CdMg3O4 (space group Pmm2) / PET-OMat-S (machine-learned potential) / Hill-averaged shear modulus G_H 47.05 GPa / VRH Young's modulus 124.4 GPa / ν_H 0.322 / polycrystalline longitudinal elastic wave velocity v_l 6.628 km s⁻¹ / transverse sound velocity v_t of the polycrystalline aggregate 3.396 km s⁻¹ / Debye temperature derived from elastic moduli 485.6 K
ZnAgMg (space group I4mm) / PET-OMAD-S (machine-learned potential) (remark: without LO-TO splitting) / highest optical phonon frequency at Γ 255 1/cm
Al5Ag3 (space group P2/m) / vdW-DF2 / N(E) within ~0.2 eV of E_F 0.347 states/eV per atom
Pt2SnSe6 (space group C2/m) / rVV10 (remark: without LO-TO splitting) / highest optical phonon frequency at Γ 216 1/cm
Zr2S3Se (space group C2/m) / rVV10 / lowest zone-center optical phonon frequency (negative if imaginary) 49.31 1/cm
SnCl3 (space group C2/m) / HSE06+D3 / calculated E_g (direct) 3.954 eV
RuZrLiP (space group F-43m) / SevenNet-0+D3(BJ) (machine-learned potential) / lowest zone-center optical phonon frequency (negative if imaginary) 115.0 1/cm
B2 CoHf (space group Pm-3m) / DFT-LDA (remark: not the ground state) / formation energy per atom -0.5 eV/atom [experiment: formation enthalpy -0.4436 eV/atom (298 K, direct synthesis calorimetry)]
NiTa2S6 (space group P42/mnm) / DFT (PBEsol) / volume 18 Å^3/atom
GaCu2ScO4 (space group P-3m1), at a pressure of 8 GPa / DFT (PBEsol) / lowest zone-center optical phonon frequency (negative if imaginary) 39.20 1/cm
Zn4HgSTe4 (space group R3m), ε_[1-100] = -0.5%, uniaxial / r2SCAN50+SOC / calculated electronic band gap 2.7 eV
CdK2GeS4 (space group C2) / SG4 / effective mass of electrons 0.35 m0